Computed values

orthorhombic CPdY3 [Cmcm], compare: mixture by RPBE -> volume in RPBE 22.64 Å³ per atom, formation energy in RPBE -0.479 eV per atom
cubic GeMgPt [F-43m], compare: structure by RPBE -> volume in RPBE 19.42 Å³ per atom, formation energy in RPBE -0.566 eV per atom
cubic Pd2SbY [Fm-3m], compare: elements by RPBE -> volume in RPBE 20.38 Å³ per atom, formation energy in RPBE -0.836 eV per atom
ZrBe2 [P6/mmm], compare: mixture by RPBE -> volume in RPBE 13.89 Å³ per atom, formation energy in RPBE -0.175 eV per atom
tetragonal Ga2LuMg2 [I4/mmm], compare: mixture by RPBE -> volume in RPBE 21.79 Å³ per atom, formation energy in RPBE -0.282 eV per atom
cubic Cu3Pt [Pm-3m], compare: elements by RPBE -> volume in RPBE 13.32 Å³ per atom, formation energy in RPBE -0.142 eV per atom [expt.: formation enthalpy = -43.2 kJ/mol]
tetragonal CaMoO6Te [P-421m], compare: mixture by RPBE -> volume in RPBE 17.49 Å³ per atom, formation energy in RPBE -1.868 eV per atom
tetragonal BF4Li [I41/amd], compare: structure by RPBE -> volume in RPBE 16.03 Å³ per atom, formation energy in RPBE -2.841 eV per atom [expt.: BF4Li (P3121): volume = 12.67 Å³/atom (200 K, diffraction), formation enthalpy = -1838.4 kJ/mol, or -3.1756 eV/atom (298 K)]
cubic Cu2LiSi [Fm-3m], compare: elements by RPBE -> volume in RPBE 12.35 Å³ per atom, formation energy in RPBE -0.205 eV per atom [expt.: volume = 12.04 Å³/atom (diffraction)]
tetragonal Li6PbSi [P4/mmm], compare: mixture by RPBE -> volume in RPBE 17.26 Å³ per atom, formation energy in RPBE -0.245 eV per atom
monoclinic ordered Rb1.25Na1.75LuF6 [P2], compare: mixture by RPBE -> volume in RPBE 18.23 Å³ per atom, formation energy in RPBE -3.186 eV per atom
CaGa3 [Pm-3m], compare: mixture by RPBE -> volume in RPBE 21.48 Å³ per atom, formation energy in RPBE -0.282 eV per atom
orthorhombic BKSe2 [Fddd], compare: mixture by RPBE -> volume in RPBE 29.08 Å³ per atom, formation energy in RPBE -0.584 eV per atom
B2 AuLu, compare: structure by RPBE -> volume in RPBE 22.77 Å³ per atom, formation energy in RPBE -0.849 eV per atom [expt.: volume = 21.35 Å³/atom (diffraction)]
NbBe2B2 [I4/mmm], compare: mixture by RPBE -> volume in RPBE 8.85 Å³ per atom, formation energy in RPBE -0.429 eV per atom
MgTeO4 [Cmmm], compare: structure by RPBE -> volume in RPBE 12.07 Å³ per atom, formation energy in RPBE -1.367 eV per atom
orthorhombic Na3O4P [Pmn21], compare: structure by RPBE -> volume in RPBE 14.84 Å³ per atom, formation energy in RPBE -2.055 eV per atom [expt.: Na3O4P (P-421c): formation enthalpy = -1917.4 kJ/mol, or -2.4841 eV/atom (298 K)]
Rb3NaPb4O6 [R3], compare: mixture by RPBE -> volume in RPBE 26.51 Å³ per atom, formation energy in RPBE -1.117 eV per atom
SrCu3Si [P4/nmm], compare: elements by RPBE -> volume in RPBE 18.65 Å³ per atom, formation energy in RPBE -0.199 eV per atom
tetragonal NaPZn [P4/nmm], compare: structure by RPBE -> volume in RPBE 19.85 Å³ per atom, formation energy in RPBE -0.413 eV per atom
RhIr3B [P3m1], compare: mixture by RPBE -> volume in RPBE 13.08 Å³ per atom, formation energy in RPBE -0.099 eV per atom
BaGe3 [P63/mmc], compare: mixture by RPBE -> volume in RPBE 27.31 Å³ per atom, formation energy in RPBE -0.353 eV per atom
trigonal AsC2Th3 [P-3m1], compare: mixture by RPBE -> volume in RPBE 22.12 Å³ per atom, formation energy in RPBE -0.643 eV per atom
Ho2CrO6 [C2/c], compare: mixture by RPBE (remark: 4f levels left out) -> volume in RPBE 12.87 Å³ per atom, formation energy in RPBE -2.630 eV per atom
hexagonal NiSb, compare: elements by RPBE -> volume in RPBE 18.11 Å³ per atom, formation energy in RPBE -0.234 eV per atom [expt.: volume = 17.28 Å³/atom (diffraction), formation enthalpy = -65.3 kJ/mol, or -0.338 eV/atom]
orthorhombic B7F6Y6 [Amm2], compare: mixture by RPBE -> volume in RPBE 14.03 Å³ per atom, formation energy in RPBE -1.921 eV per atom
orthorhombic AsCV3 [Cmcm], compare: mixture by RPBE -> volume in RPBE 12.40 Å³ per atom, formation energy in RPBE -0.482 eV per atom [expt.: volume = 12.21 Å³/atom (diffraction)]
tetragonal As2CaPd2 [I4/mmm], compare: mixture by RPBE -> volume in RPBE 20.01 Å³ per atom, formation energy in RPBE -0.683 eV per atom
rhombohedral GaHfMo8 [R-3m], compare: mixture by RPBE -> volume in RPBE 16.39 Å³ per atom, formation energy in RPBE -0.037 eV per atom
cubic Na3TaTe4 [I-43m], compare: mixture by RPBE -> volume in RPBE 35.03 Å³ per atom, formation energy in RPBE -0.633 eV per atom
cubic CaH3Ni [Pm-3m], compare: mixture by RPBE -> volume in RPBE 9.06 Å³ per atom, formation energy in RPBE -0.361 eV per atom [expt.: volume = 8.96 Å³/atom (diffraction)]
Ni3CdZn2 [P4/mmm], compare: mixture by RPBE -> volume in RPBE 13.57 Å³ per atom, formation energy in RPBE -0.130 eV per atom